r2SCAN run on SrCaN4 [C2] finished: lattice constant a = 6.452 Å, unit-cell parameter b = 4.029 Å, length of lattice vector c = 6.670 Å, density = 3.624 g/cm³, mean nearest-neighbour (NN) spacing = 1.616 Å, lattice angle β of the conventional cell = 103.8 deg
HISS run on InGa2B2N5 [R3m], under 1.5 GPa pressure finished: atomic volume = 9.6 Å3/atom
SCAN run on wurtzite CdTe [P63mc], -0.5% uniaxial strain along [0001] finished: atomic volume = 34.8 Å3/atom; vs experiment: unstrained CdTe (F-43m): volume = 34.01 Å³/atom (diffraction)
TM run on Ti2AlC MAX phase [P6_3/mmc] finished: DOS near EF (about ±0.2 eV) = 0.359 states/eV per atom